LuZr3N4 (Pm-3m)
functional: PET-OMAD-S (machine-learned potential)
mean atomic volume: 11.9 Å^3/atom

BaPtPb3 (I4mm)
functional: HSE
bulk modulus B_0: 54 GPa

Mg2LaCdP3 (P6_3/mmc)
functional: r²SCAN
conduction-band effective mass: 0.52 m₀

Cd7Sn3 (C2/m)
functional: GGA-PBEsol
formation energy: 0.04 eV/atom

NbPt3 (Pm-3m)
functional: WC
remark: without LO-TO splitting
highest Γ-point phonon frequency: 168 cm^-1

ZnYSn2 (I4/mmm)
functional: GGA-PBEsol
bulk modulus B_0: 69 GPa

RuGa2 (Fddd), -1% biaxial strain in the (100) plane
functional: r2SCAN-L
theoretical band gap: 0.31 eV
experimental value: unstrained RuGa2 (Fddd): optical gap = 0.85 eV (298 K)

Ar (P6_3/mmc), at 3 GPa
functional: optB86b-vdW
mean atomic volume: 27.0 Å^3/atom

Cs3RbTe2 (P-4m2), at 0.5 GPa
functional: r²SCAN
remark: without LO-TO splitting
highest Γ-point phonon frequency: 86 cm^-1

SrPd2In (P6_3/mmc)
functional: LDA
mean atomic volume: 21.7 Å^3/atom

hexagonal CrSi2, -1.5% biaxial strain in the (0001) plane, other dimensions held
functional: SCAN
theoretical band gap: 0.67 eV
experimental value: unstrained CrSi2 (P6222): band gap = 0.34 eV (300 K, bulk sample)

Zr4CN2 (I-4m2)
functional: r²SCAN
formation energy: -1.43 eV/atom

BaSrAuP (F-43m)
functional: LDA
conduction-band effective mass: 0.12 m₀

Ni2Co3Pd (P-6m2), -0.5% biaxial strain in the (11-20) plane
functional: HISS
theoretical band gap: 0.00 eV

HfNb2Mo3N6 (P312)
functional: MACE-MPA-0 (machine-learned potential)
remark: without LO-TO splitting
highest Γ-point phonon frequency: 569 cm^-1

TiNiCo4 (F-43m)
functional: GGA-PBEsol
lowest optical phonon frequency at Γ (imaginary shown as negative): 59.46 cm^-1

face-centered cubic Ir
functional: GGA-PBEsol
mean atomic volume: 14.0 Å^3/atom
experimental value: volume = 14.15 Å³/atom (diffraction)

alpha-quartz SiO2, at 3 GPa
functional: PET-OMAD-S (machine-learned potential)
bulk modulus B_0: 47 GPa
experimental value: SiO2 (quartz, P3121) at ambient pressure: bulk modulus = 36 GPa (298 K)

BaCd2Pb3S6 (C2/m)
functional: MACE-MPA-0+D3(BJ) (machine-learned potential)
bulk modulus B_0: 52 GPa

BaIrRhO6 (P312), +1% uniaxial strain along [0001], other dimensions held
functional: MN15-L
mean density of states in a window of roughly ±0.2 eV centred on E_F: 0.340 states/eV per atom

L12 Mn3Ge (Pm-3m)
functional: GGA-PBEsol
remark: without LO-TO splitting
highest Γ-point phonon frequency: 306 cm^-1

AgNaSn2Br6 (R3)
functional: SevenNet-0 (machine-learned potential)
single-crystal elastic constant C44: 2.53 GPa
Poisson's ratio from the Hill-averaged bulk and shear moduli: 0.332
longitudinal sound speed in the polycrystalline material: 1.509 km/s
shear sound speed (polycrystalline): 0.757 km/s
Debye temperature Θ_D from the average sound velocity: 77.80 K

AlGa5N3P3 (Cm)
functional: r2SCAN+D3(BJ)
mean density of states in a window of roughly ±0.4 eV centred on E_F: 0.064 states/eV per atom
highest Gamma-point phonon wavenumber of the calculated cell: 697.6 cm^-1
Al2NP–Ga2NP mixing energy (R3m endmembers as reference): 18.63 meV/atom

MgCd5S6 (P3m1)
functional: r²SCAN
lowest optical phonon frequency at Γ (imaginary shown as negative): 27.05 cm^-1
lattice thermal conductivity (κ_xx + κ_yy + κ_zz)/3 at 300 K: 9.694 W m-1 K-1
lattice thermal conductivity perpendicular to the c axis at 300 K: 11.01 W m-1 K-1
directionally averaged lattice thermal conductivity at 300 K without isotope scattering: 10.09 W m-1 K-1